Simulation summary

Q: What does HSE06+D3 give for Bi4Te4SeS (P2/m)?
A: The volume is 32.1 A^3/atom.

Q: What does r2SCAN give for BiInSe2 (R-3m)?
A: The volume is 28.7 A^3/atom.

Q: What does SevenNet-0 (machine-learned potential) give for Cs2BaIrO4 (I-4m2) (remark: not the ground state)?
A: The volume is 21.7 A^3/atom.

Task: estimate the PBEsol result for M-carbon (C) (C2/m).
Answer: volume 5.9 A^3/atom
Experimentally, C (Fd-3m) has a volume of 5.67 Å³/atom (323 K, diffraction).

Task: estimate the r2SCAN result for Nb9AsO25 (P4/n) (-1.5% uniaxial strain along [110]).
Answer: volume 13.4 A^3/atom

Q: What does PBEsol give for RuNi3Ge2Si2 (Amm2) (under uniaxial strain of +2% in the [010] direction)?
A: The volume is 12.5 A^3/atom.

Q: What does r2SCAN give for zinc-blende MgSe (F-43m)?
A: The volume is 26.3 A^3/atom.

Q: What does PBEsol give for Pd5Cu (P4/mmm)?
A: The volume is 14.0 A^3/atom.

Q: What does OFR2 give for KLuO2 (P63/mmc) (at 10 gigapascals)?
A: The volume is 13.7 A^3/atom.

Task: estimate the PET-MAD-S 1.6 (machine-learned potential) result for KHgF3 (Pm-3m).
Answer: volume 18.4 A^3/atom
Experimentally, KHgF3 (Cmmm) has a volume of 17.15 Å³/atom (diffraction).

Q: What does LDA give for delta-K3AlF6 (Fm-3m starting geometry)?
A: The volume is 14.6 A^3/atom.

Task: estimate the PBEsol result for CaB2O4 (I4/m).
Answer: volume 9.8 A^3/atom
As measured, CaB2O4 (Pccn) has a volume of 10.35 Å³/atom (diffraction).

Q: What does r2SCAN+SOC give for MoN (P63/mmc)?
A: The volume is 10.0 A^3/atom.
Measurements on MoN (P63mc) find a volume of 10.01 Å³/atom (diffraction).

Q: What does SevenNet-l3i5 (machine-learned potential) give for MgGa2SnN4 (Pmm2) (under uniaxial strain of -1.2% in the [010] direction)?
A: The volume is 13.0 A^3/atom.

Q: What does PBEsol give for Ti2Pd3NiGe3 (Amm2) (-0.75% biaxial strain in the (001) plane)?
A: The volume is 14.7 A^3/atom.

Q: What does PBEsol give for Ga2AsSb (P3m1)?
A: The volume is 25.6 A^3/atom.

Task: estimate the vdW-DF2 result for Mg3ZnSTeSe2 (Amm2).
Answer: volume 28.1 A^3/atom

Q: What does r2SCAN give for Cs2KYBr6 (Fm-3m)?
A: The volume is 40.7 A^3/atom.

Task: estimate the LAK result for Hg4SrAs2 (R-3m).
Answer: volume 28.1 A^3/atom

Task: estimate the PBEsol result for Sn3Ge12Si (R3m) (ε_biax = +0.8% in the (0001) plane).
Answer: volume 25.1 A^3/atom

Q: What does MACE-MPA-0 (machine-learned potential) give for MgCdSSe (R3m) (under uniaxial strain of -0.75% in the [0001] direction)?
A: The volume is 26.6 A^3/atom.

Task: estimate the r2SCAN+rVV10 result for MoSn3Te8 (P3m1) (remark: doubtful: it relaxed to a cell whose proportions differ from the given one's by over 8%).
Answer: volume 30.8 A^3/atom

Task: estimate the r2SCAN result for Ti4TaCrC4 (P3m1) (remark: doubtful).
Answer: volume 12.2 A^3/atom

Q: What does HSE06 give for Zr2CrMnCo2 (Cmcm) (ε_biax = -3% in the (100) plane) (remark: doubtful: it relaxed to a cell whose proportions differ from the given one's by over 8%)?
A: The volume is 15.9 A^3/atom.

Task: estimate the PBEsol result for Sc3HfCo4 (Pmmm) (ε_biax = -1.5% in the (001) plane).
Answer: volume 14.5 A^3/atom

Q: What does SCAN+rVV10 give for TiPtS3Se (Pm)?
A: The volume is 20.0 A^3/atom.

Q: What does r2SCAN give for PbGeSi4N8 (I-4)?
A: The volume is 10.9 A^3/atom.

Task: estimate the r2SCAN+rVV10 result for C18H12N4 (P-1) (at 1 gigapascals).
Answer: volume 9.7 A^3/atom
Experimentally, C18H12N4 (P-1) at ambient pressure has a volume of 11.19 Å³/atom (295 K, diffraction).

Q: What does r2SCAN+rVV10 give for SnReSSe3 (Pm)?
A: The volume is 22.9 A^3/atom.

Task: estimate the r2SCAN result for Sc4RhAu2Ga (R-3m) (at 3 gigapascals).
Answer: volume 18.2 A^3/atom

Task: estimate the PET-OMat-S (machine-learned potential) result for Ti8Re (I4/mmm).
Answer: volume 16.9 A^3/atom

Task: estimate the BLYP result for YCoIn5 (P4/mmm).
Answer: volume 24.4 A^3/atom